DFT results

CaHN (Ama2, #40) | GGA-PBEsol | volume per atom: 10.7 A^3/atom
SnSi3 (P-4m2), at 1 GPa | WC | volume per atom: 22.9 A^3/atom
YKSSe (R3m, #160) | PBEsol+D3(BJ)+SOC | volume per atom: 25.4 A^3/atom
Ba2As (I4/mmm, #139) | r2SCAN meta-GGA | volume per atom: 38.0 A^3/atom; vs observed: volume 38.07 Å³/atom (diffraction)
NiTi2 (I4/mmm, #139), +2.4% biaxial strain parallel to (001) | rMS-RPBEl | volume per atom: 14.9 A^3/atom; vs observed: unstrained NiTi2 (Fd-3m): volume 15.11 Å³/atom (diffraction)
NiMn (P-6m2, #187) | GGA-PBEsol (remark: not the ground state; doubtful) | volume per atom: 10.3 A^3/atom; vs observed: NiMn (P4/mmm): volume 11.89 Å³/atom (diffraction)
PdRbCsH4 (P-4n2, #118) | optB86b-vdW | volume per atom: 22.1 A^3/atom
KCoS2 (R3m) | r2SCAN meta-GGA | volume per atom: 18.3 A^3/atom
SnSrCl6 (Fm-3m, #225) | SevenNet-0 (machine-learned potential) | volume per atom: 39.0 A^3/atom
GaAlSb2 (Pmc21) | r2SCAN meta-GGA | volume per atom: 29.2 A^3/atom
Al3V2 (P-1, #2) | HISS | volume per atom: 14.1 A^3/atom
ordered ZnSe0.75Te0.25 (Cm, #8) | Stillinger-Weber (force field) | volume per atom: 24.3 A^3/atom
VTa5 (P4/mmm, #123), +1.5% axial strain in the [110] direction | PET-OMat-S (machine-learned potential) | volume per atom: 17.6 A^3/atom
SnAuPd4 (C2/m, #12) | GGA-PBEsol | volume per atom: 15.7 A^3/atom
Zn4RbP2As (P4/mmm, #123) | GGA-PBEsol | volume per atom: 20.7 A^3/atom
MgAgSr2 (Amm2, #38) | r2SCAN meta-GGA | volume per atom: 35.6 A^3/atom